cubic PbTiO3 [Pm-3m]; DFT (LDA); V/N: 12 Å³/atom; vs experimental value: PbTiO3 (P4mm): volume = 12.63 Å³/atom (diffraction)